Formation energy, by material and method

ceria (CeO2) (Fm-3m). Experiment gives -258.8 kcal/mol, or -3.7409 eV/atom (formation enthalpy, cerianite) and -1089 kJ/mol, or -3.762 eV/atom (formation enthalpy, fluorite, 298 K). Calculations give -3.838 eV/atom with DFT-LDA, -3.43 eV/atom with DFT (PBE), -3.468 eV/atom with HSE06 hybrid DFT, -3.503 eV/atom with DFT (PBEsol) and -3.496 eV/atom with PBE0.

portlandite Ca(OH)2. In the lab it is -235.33 kcal/mol, or -2.041 eV/atom (formation enthalpy, single crystal, 298 K). Calculations give -2.16 eV/atom with DFT-LDA, -2.051 eV/atom with vdW-DF2, -2.011 eV/atom with rVV10, -1.954 eV/atom with DFT (PBEsol) and -2.033 eV/atom with optB88-vdW.

BaMnO4 (Pnma). Measurements give -1225.9 kJ/mol, or -2.1176 eV/atom (formation enthalpy, single crystal, 298 K) and -282 kcal/mol, or -2.04 eV/atom (formation enthalpy). Calculations give -2.257 eV/atom with r2SCAN+rVV10, -2.207 eV/atom with r2SCAN meta-GGA, -2.053 eV/atom with r2SCANh and -1.775 eV/atom with HSE06 hybrid DFT.

MgCl2 (R-3m). Measurements give -641.83 kJ/mol, or -2.2174 eV/atom (formation enthalpy, 298 K), -641.7 kJ/mol, or -2.217 eV/atom (formation enthalpy, 298 K, reviewed thermochemical data), -641.3 kJ/mol, or -2.216 eV/atom (formation enthalpy, hexagonal, 298 K) and -641.32 kJ/mol, or -2.2156 eV/atom (formation enthalpy, 298.15 K). Calculations give -2.128 eV/atom with HSE06+D3.

adamite (Zn2(AsO4)(OH)). In the lab it is -1402 kJ/mol, or -1.614 eV/atom (formation enthalpy, powder, 298.15 K, acid-solution calorimetry in 5 N HCl). Calculations give -1.489 eV/atom with r2SCAN meta-GGA, -1.515 eV/atom with r2SCANh and -1.521 eV/atom with r2SCAN+rVV10.

TlCuSe (P4/nmm). Experiment gives -80.5 kJ/mol, or -0.278 eV/atom (formation enthalpy, 298 K, EMF) and -81.37 kJ/mol, or -0.2811 eV/atom (formation enthalpy, 298 K, EMF of cells with a Cu+ solid electrolyte). Calculations give -0.299 eV/atom with r2SCAN meta-GGA, -0.351 eV/atom with HSE06 hybrid DFT, -0.225 eV/atom with vdW-DF3-opt2, -0.182 eV/atom with DFT-LDA and -0.232 eV/atom with DFT (PBE).

rock-salt ThS. Experiment gives -418.7 kJ/mol, or -2.17 eV/atom (formation enthalpy, face-centred cubic). Calculations give -2.041 eV/atom with r2SCAN meta-GGA, -2.012 eV/atom with PBE0, -1.956 eV/atom with DFT (PBEsol), -1.857 eV/atom with DFT (PBE) and -2.01 eV/atom with HSE06 hybrid DFT.

MgC2 (P42/mnm). In the lab it is 21 kcal/mol, or 0.304 eV/atom (formation enthalpy, 298 K) and 20 kcal/mol, or 0.289 eV/atom (formation enthalpy, 298 K). Calculations give 0.18 eV/atom with the RPA on formation and cohesion (on r2SCAN's orbitals), 0.424 eV/atom with DFT (PBE), 0.408 eV/atom with HSE06 hybrid DFT, 0.31 eV/atom with r2SCAN meta-GGA and 0.52 eV/atom with DFT-LDA.

EuBr3 (Cmcm). In the lab it is -799 kJ/mol, or -2.07 eV/atom (formation enthalpy), -753.1 kJ/mol, or -1.951 eV/atom (formation enthalpy, orthorhombic, 298.15 K) and -779 kJ/mol, or -2.02 eV/atom (formation enthalpy, 298 K). Calculations give -1.832 eV/atom with r2SCAN meta-GGA and -1.846 eV/atom with r2SCAN+rVV10.

K3W2Cl9 (P63/m). Experiment gives -2355 kJ/mol, or -1.743 eV/atom (formation enthalpy, 298 K, combustion and solution calorimetry). Calculations give -1.604 eV/atom with r2SCAN+U+rVV10, -1.559 eV/atom with r2SCAN meta-GGA and -1.439 eV/atom with HSEsol.

PH4Br (P4/nmm). Measurements give -29.5 kcal/mol, or -0.213 eV/atom (formation enthalpy, 298 K, reaction and dissociation heats), -127.5 kJ/mol, or -0.2202 eV/atom (formation enthalpy, 298 K), -128 kJ/mol, or -0.221 eV/atom (formation enthalpy) and -127.6 kJ/mol, or -0.2204 eV/atom (formation enthalpy, 298 K). Calculations give -0.222 eV/atom with r2SCAN+D4, -0.21 eV/atom with the RPA on formation and cohesion (on r2SCAN's orbitals) and -0.229 eV/atom with r2SCAN+rVV10.

GdIr2 (Fd-3m). Experiment gives -210 kJ/mol, or -0.71 eV/atom (formation enthalpy, powder, direct synthesis calorimetry). Calculations give -0.823 eV/atom with PBE0, -0.828 eV/atom with r2SCAN meta-GGA, -0.807 eV/atom with HSE06 hybrid DFT, -0.778 eV/atom with DFT (PBE) and -0.791 eV/atom with DFT-LDA.

MnMoO4 (C2/m). In the lab it is -1190 kJ/mol, or -2.06 eV/atom (formation enthalpy, 298 K, thermochemical tables), -284.8 kcal/mol, or -2.058 eV/atom (formation enthalpy, 298 K, solution calorimetry) and -1191.6 kJ/mol, or -2.0584 eV/atom (formation enthalpy, monoclinic, 298 K). Calculations give -2.04 eV/atom with r2SCAN+U.

CrF2 (P21/c). Experiment gives -778 kJ/mol, or -2.688 eV/atom (formation enthalpy, 298 K) and -757 kJ/mol, or -2.62 eV/atom (formation enthalpy, 298 K). Calculations give -2.808 eV/atom with PBE0, -2.184 eV/atom with DFT-LDA, -2.119 eV/atom with DFT (PBEsol), -2.216 eV/atom with DFT (PBE) and -2.8 eV/atom with HSE06 hybrid DFT.

D023 HfAl3 (I4/mmm). Experiment gives -148 kJ/mol, or -0.384 eV per atom (formation enthalpy, give or take 0.021, at 300 K, by direct drop calorimetry) and -148 kJ/mol, or -0.3835 eV/atom (formation enthalpy, powder, 300 K, high-temperature direct drop calorimetry). Calculations give -0.411 eV/atom with DFT (PBEsol), -0.406 eV/atom with vdW-DF3-opt2, -0.4 eV/atom with DFT (PBE), -0.451 eV/atom with HSE06 hybrid DFT and -0.428 eV/atom with DFT-LDA.

Mg17Al12 (I-43m). Measurements give -110 kJ/mol, or -0.039 eV/atom (formation enthalpy, α-Mn type). Calculations give -0.017 eV/atom with r2SCAN meta-GGA.